Computed values

orthorhombic TaSiC2 in Pmn21 / DFT-r2SCAN / e-ph coupling constant 0.557 / electronic mean free path at T = 300 K 3.403 nm
monoclinic ZnCd4SSeTe3 in Cm, constrained to the Mg4ZnSSeTe3 lattice / DFT-HSE06 / calculated Eg^dir 1.406 eV
Hg2SnSiAs4 in I-4 / SG4 (remark: without LO-TO splitting) / highest phonon wavenumber at q = 0 (without LO–TO splitting) 363 cm^-1
trigonal ordered HgSe0.5Te0.5 in P3m1, ε_[1-100] = +2.25%, uniaxial / rev-vdW-DF2 / E(ε) − E(0) 1.278 meV per atom / σ (uniaxial, tension positive) 0.628 GPa
hexagonal Ti6NiAs2 in P-62m / DFT-PBEsol / cell volume per atom 15.2 Å3/atom
trigonal Hf4ZrS9Te in P3m1, ε_[11-20] = -1.5%, uniaxial / SCAN+rVV10 / DOS near EF (about ±0.4 eV) 0.172 states/eV per atom
tetragonal Na2Mg2AsBi in P4mm / PET-OMat-S (machine-learned potential) (remark: without LO-TO splitting) / highest phonon wavenumber at q = 0 (without LO–TO splitting) 267 cm^-1
monoclinic Cu4Hg2SiGeS8 in Pm, ε_[100] = +0.5%, uniaxial / WC / calculated bandgap energy 0.52 eV
Pd5SnSi in P4/mmm / DFT-HSE06 / calculated bandgap energy 0.00 eV
cubic MgHfIrGa in F-43m / WC / calculated bandgap energy 1.02 eV
tetragonal VAu in P4/nmm, at 8 gigapascals / rSCAN / magnetic moment 0.46 Bohr magnetons per atom
InTi2AlSb4 in R3m / SevenNet-0 (machine-learned potential) (remark: without LO-TO splitting) / highest phonon wavenumber at q = 0 (without LO–TO splitting) 275 cm^-1
rhombohedral ordered In1.5Al0.5O3 in R-3 / DFT (LDA) (remark: doubtful) / orientationally averaged effective hole mass (harmonic average) 3.987 m_e
orthorhombic Cr2FeAl in Pmmm, -2.4% biaxial strain parallel to (001) / SCAN+rVV10 (remark: doubtful) / magnetic moment 0.19 Bohr magnetons per atom
orthorhombic BaS2 in Immm / DFT-HSE06 / cell volume per atom 30.5 Å3/atom [lab value: BaS2 (C2/c): volume = 29.04 Å³/atom (diffraction)]
tetragonal Sc3PdC in I4/mcm / MACE-MPA-0 (machine-learned potential) / E_form -0.65 eV per atom
rhombohedral BaBiO3 in R-3, +2.25% biaxial strain in the (11-20) plane, other dimensions held / DFT-PBEsol / mean biaxial stress (tension positive) 4.968 GPa
hexagonal Mg2Si in P-62m / DFT-r2SCAN / DOS near EF (about ±0.2 eV) 0.196 states/eV per atom
hexagonal Ta4GaC2P in P-6m2 / MS-B86bl / E_form -0.63 eV per atom
tetragonal NbZrTa2Si2 in I4mm / DFT-r2SCAN / DOS near EF (about ±0.2 eV) 0.325 states/eV per atom
EuIn2O4I in P4/mmm / DFT-HSE06 (remark: doubtful) / calculated bandgap energy 0.97 eV
trigonal Cd3ZnSe2Te2 in P3m1 / DFT-r2SCAN / E_form -0.65 eV per atom
monoclinic Mo3S3Se2Te in Cm / r²SCAN+D3(BJ) / mean separation ⟨d⟩ between molybdenum and its 6 closest neighbors 2.496 Å
trigonal Co2Al2Si in P-3m1 / DFT-HSE06 / compression modulus 180 GPa